Calculated properties

- HfSi<sub>2</sub> (P6<sub>2</sub>22, #180): GGA-PBEsol volume 15.8 Å³/atom; vs measured: HfSi2 (Cmcm): volume = 16.23 Å³/atom (diffraction)
- Cs<sub>4</sub>Sr<sub>4</sub>P<sub>2</sub>BiAs (I4mm, #107): r²SCAN+D3(BJ) volume 41.6 Å³/atom
- RbSbTe<sub>2</sub> (R-3m, #166): HSE volume 37.3 Å³/atom
- Pd<sub>3</sub>TeS<sub>4</sub>Se (R3, #146): optB88-vdW volume 19.8 Å³/atom
- CaIrRuGe2 (I-4m2): optB88-vdW volume 18.6 Å³/atom
- ordered HfS<sub>2</sub>Br<sub>0.5</sub>Cl<sub>1.5</sub> (P1, #1): PET-MAD-S 1.6+D3(BJ) (machine-learned potential) volume 24.0 Å³/atom
- CsNa<sub>2</sub>SbSe<sub>4</sub> (I-42m, #121): PET-OMat-S (machine-learned potential) volume 35.3 Å³/atom
- ZrGa<sub>2</sub>Al<sub>3</sub> (P-4m2, #115): GGA-PBEsol volume 17.7 Å³/atom
- Rb3KSeSO6 (P3m1, No. 156): r²SCAN volume 20.1 Å³/atom
- BaZn<sub>3</sub>O<sub>4</sub> (Cmmm, #65): N12 volume 15.4 Å³/atom
- Mo<sub>2</sub>Ru (P-3m1, #164): r²SCAN-L volume 15.3 Å³/atom
- delta-AuSn (P6<sub>3</sub>/mmc, #194): LDA volume 22.0 Å³/atom; vs measured: volume = 22.35 Å³/atom (diffraction)